HSE run on Cs3KAg2SbAs (space group Pm) finished: volume per atom = 38.7 Å^3/atom
GGA-PBEsol run on NaLiTa2Te4 (space group C2/m) finished: volume per atom = 23.3 Å^3/atom
r²SCAN run on B2 ScPt (space group Pm-3m) finished: volume per atom = 17.7 Å^3/atom; vs expt.: volume 17.48 Å³/atom (diffraction)
SevenNet-0 (machine-learned potential) run on SrPt2In2 (space group P2_1/m) finished: volume per atom = 24.2 Å^3/atom
PET-MAD-S 1.6 (machine-learned potential) run on Sr2ZnPAs (space group P2_1/m) finished: volume per atom = 27.8 Å^3/atom
r²SCAN run on Hf6GaP2 (space group P-62m) finished: volume per atom = 18.5 Å^3/atom
PET-OMAD-S (machine-learned potential) run on Ga3AlPN2As (space group Pm) finished: volume per atom = 15.6 Å^3/atom
r²SCAN run on Co4Pd5PtNi2 (space group P1) finished: volume per atom = 13.2 Å^3/atom
r²SCAN run on Ba2CaB2S6 (space group C2/m) finished: volume per atom = 24.2 Å^3/atom
HSE06+D3 run on Bi4Sb2Se9 (space group C2/m) finished: volume per atom = 29.2 Å^3/atom
r²SCAN run on K4Ca4As3P (space group I4mm) finished: volume per atom = 32.9 Å^3/atom
HSE06+D3 run on W3Se5Te (space group Cm) finished: volume per atom = 21.2 Å^3/atom
PET-OMAD-S (machine-learned potential) run on Sc2PdSi2 (space group P4/mbm) finished: volume per atom = 16.5 Å^3/atom
r²SCAN run on ScNi5Al4 (space group P4/mmm) finished: volume per atom = 12.5 Å^3/atom
GGA-PBEsol run on Fe3NiB2 (space group Fmm2) finished: volume per atom = 8.7 Å^3/atom
GGA-PBEsol run on Ru4RhNi (space group P3m1) finished: volume per atom = 13.0 Å^3/atom
LDA run on Sn2PtSe6 (space group R-3) (remark: doubtful: it relaxed to a cell whose proportions differ from the given one's by over 8%) finished: volume per atom = 22.9 Å^3/atom
r²SCAN run on VGeO4 (space group I41md) finished: volume per atom = 9.6 Å^3/atom
EAM (force field) run on Ta2MoPd (space group P4/mmm) finished: volume per atom = 17.1 Å^3/atom
GGA-PBEsol run on Sn4Se5 (space group I4/m) finished: volume per atom = 26.6 Å^3/atom
GGA-PBEsol run on ordered InTe0.5S0.5 (space group Pmn2_1) finished: volume per atom = 27.4 Å^3/atom
MACE-MPA-0 (machine-learned potential) run on LaMnSi (space group P4/nmm) finished: volume per atom = 21.0 Å^3/atom
r2SCAN+SOC run on GaAl2P2Sb (space group I-4m2) finished: volume per atom = 23.2 Å^3/atom
MACE-MPA-0 (machine-learned potential) run on HfTiZr2Ni2Si6 (space group Cm) finished: volume per atom = 15.8 Å^3/atom
HSE run on Ta2O5 (space group C2/m) (remark: doubtful: two programs disagree under PBEsol) finished: volume per atom = 18.0 Å^3/atom; vs expt.: Ta2O5 (Pmmm): volume 12.73 Å³/atom (diffraction)
PET-OMAD-S (machine-learned potential) run on BaYAgIn (space group Imm2) finished: volume per atom = 29.2 Å^3/atom
PET-OMat-S (machine-learned potential) run on NbWAl6 (space group C2/m) finished: volume per atom = 15.6 Å^3/atom
r2SCAN+D3(BJ)-ATM run on Hf3Si (space group I-4) finished: volume per atom = 19.7 Å^3/atom
LDA run on Sr4Au4BiSb (space group P4/m) finished: volume per atom = 26.6 Å^3/atom
GGA-PBEsol run on MoZr2N3 (space group P2_1/m) finished: volume per atom = 11.1 Å^3/atom
HISS run on BaEu2Cu6Al3 (space group C2/m) finished: volume per atom = 22.0 Å^3/atom
MACE-MPA-0 (machine-learned potential) run on BiSbAs2 (space group Pm) finished: volume per atom = 28.4 Å^3/atom